Tc15VZr4MgSc3 (No. 156), spin-orbit: if heavy by DFT (r2SCAN) -> ω_log (r2SCAN, with any SOC correction) 15.3 meV, clean-limit λ_L (r2SCAN, SOC-corrected where applicable) 87 nm, clean-limit coherence length (r2SCAN, with any SOC correction) 20 nm, relative width of the superconducting gap distribution on the Fermi surface in r2SCAN, with any spin-orbit coupling correction 44 %, λ × mean-squared phonon energy from r2SCAN (SOC correction included, if any) 303 meV²
(C2H6)(CH4)(HCl)2(PCl2F) (No. 1), (102) slab by r2SCAN+rVV10 (remark: perhaps lowered by a distortion) -> γ_surf 0.10 J m⁻²
Si2O3Se(011) slab (No. 46) by r2SCAN+rVV10 -> γ_surf 1.08 J m⁻²
InGeS3 (P-31m) by r2SCAN+rVV10 -> ρ_calc 4.19 g/cm^3, energy above the lowest-energy combination of other phases 6 meV per atom, atomization energy per atom 3.76 eV/atom
Cr2InTe4 (No. 227) by DFT (r2SCAN) -> ΔE_f -0.45 eV/atom
Bi2Hg5(11-26) slab (No. 166) by r2SCAN+D4 (remark: perhaps lowered by a distortion) -> γ_surf 0.32 J m⁻²
SnSiTe2 (Cm) by HSE06, on the structure from r2SCAN+rVV10 -> optical dielectric constant ε_∞ calculated with HSE06 42.75
Pa5Ni4In (P4/m) by r2SCAN, from the Fermi surface -> average unscreened plasma frequency 2.92 eV
BeZr3SiB4 (No. 174) by DFT (r2SCAN) -> calculated band-gap energy 0.00 eV
Bi2BaLi6Te (No. 160), temperature: 300 by r2SCAN+rVV10 -> largest principal value of the r2SCAN BTE lattice thermal conductivity tensor at 300 K 1.48 W/(m·K), mean κ_lat at 300 K with no phonon–isotope scattering (r2SCAN phonon BTE) 1.36 W/(m·K), 4-phonon to total scattering rate ratio for heat-carrying modes (phonon BTE, r2SCAN, 300 K) 28.7 %, Λ at κ_cum/κ_L = 0.5 (r2SCAN phonon BTE, 300 K) 17.2 nm, lattice thermal conductivity κ_a at 300 K from r2SCAN BTE calculations 1.48 W/(m·K), lattice thermal conductivity along the b axis at 300 K (BTE, r2SCAN) 1.48 W/(m·K)
Ta2CrMg2O8 (No. 2) by r2SCAN+U -> bulk modulus K 128 GPa
pyrite-type MnSe2(110) slab (No. 205) by DFT (r2SCAN) (remark: perhaps lowered by a distortion) -> γ_surf 0.55 J m⁻²
Nd3CaTe4 (No. 139) by DFT (r2SCAN) -> ρ_calc 6.35 g/cm^3, energy above the lowest-energy combination of other phases 13 meV per atom, electronic DOS g(E_F) 0.42 per eV per atom
Ga4GeAs3 (P-43m) by DFT (r2SCAN) -> shear modulus G 23 GPa, Young's modulus of elasticity 62 GPa
Al6Fe6Tm (No. 71) by DFT (r2SCAN) (remark: 4f moments left out; the magnetic order is undecided) -> highest magnetic moment on any atom 2.31 μB, saturation magnetization 0.77 T, abs((N_↑ − N_↓)/(N_↑ + N_↓)) at E_F 1 %, energy change from FM to the most stable non-FM ordering 4 meV per magnetic atom
AuCdCsTe2 (No. 66) by r2SCANh -> net magnetization 0.00 Bohr magnetons per atom
AlMg2BiTe2 (No. 156) by r2SCAN+rVV10 -> ρ_calc 4.55 g/cm^3, energy above the lowest-energy combination of other phases 40 meV per atom, atomization energy per atom 3.13 eV/atom
Cu2Nd14P6S7 (No. 194) by r2SCAN, from the optical spectrum -> plasma frequency of the Drude term 3.32 eV
PtPd3Tl2Te6 (No. 164) by r2SCAN+rVV10 -> ΔE_f -0.43 eV/atom
Lu3BiMo2O12 (C2) by r2SCAN+U -> volume 12.7 Å3/atom
GaCuTeSe (No. 9) by hybrid DFT (HSE06) -> calculated band-gap energy 1.36 eV; vs measured: GaCuTeSe (I-42d): band gap 1.4 eV (film, optical transmittance and reflectance)
La4As3 (No. 220) by r2SCAN+rVV10 -> ΔE_f -1.55 eV/atom
HfCeSbO6 (No. 149) by hybrid DFT (HSE06) -> ΔE_f -2.81 eV/atom
Al12Ru4Er3 (No. 194) by DFT (r2SCAN) -> shear modulus G 81 GPa, Young's modulus of elasticity 202 GPa
Al5O6(NO2)(OH)2 (P-1) by hybrid DFT (HSE06) -> calculated smallest valence-to-conduction band separation at the same k-point 4.50 eV
Zn3LaSrNaO6 (No. 1) by Boltzmann equation in r2SCAN -> Wigner coherence term as a fraction of the total lattice thermal conductivity at 300 K (r2SCAN, Boltzmann transport) 23.18 %, r2SCAN Boltzmann-transport lattice thermal conductivity anisotropy (highest/lowest direction) at 300 K 1.32, 300 K lattice thermal conductivity (LTC) in the lowest-κ direction from r2SCAN Boltzmann transport calculations 1.56 W/(m·K), mean phonon Γ/ω (r2SCAN, 300 K) 5.2 %, average lattice thermal conductivity at 300 K (r2SCAN) 1.76 W/(m·K)
TaHfC2 (No. 123) by DFT (r2SCAN) -> ΔE_f -0.90 eV/atom
Bi2Cu3La3Sb2 (No. 199) by r2SCAN+rVV10 -> volume 24.5 Å3/atom
SnMg6Ca2P6 (No. 148) by DFT (r2SCAN) -> ΔE_f -0.91 eV/atom
Ag2SiTe3 (Cmc21) by hybrid DFT (HSE06) -> calculated band-gap energy 1.31 eV
NiAs-type PbPt by linear response in PBEsol -> electron-phonon mass enhancement parameter λ 0.76
YTb5N4 (No. 166) by DFT (r2SCAN) (remark: 4f moments left out; the magnetic order is undecided) -> highest magnetic moment on any atom 0.26 μB, saturation magnetization 0.00 T, abs((N_↑ − N_↓)/(N_↑ + N_↓)) at E_F 0.00 %, energy change from FM to the most stable non-FM ordering -2 meV per magnetic atom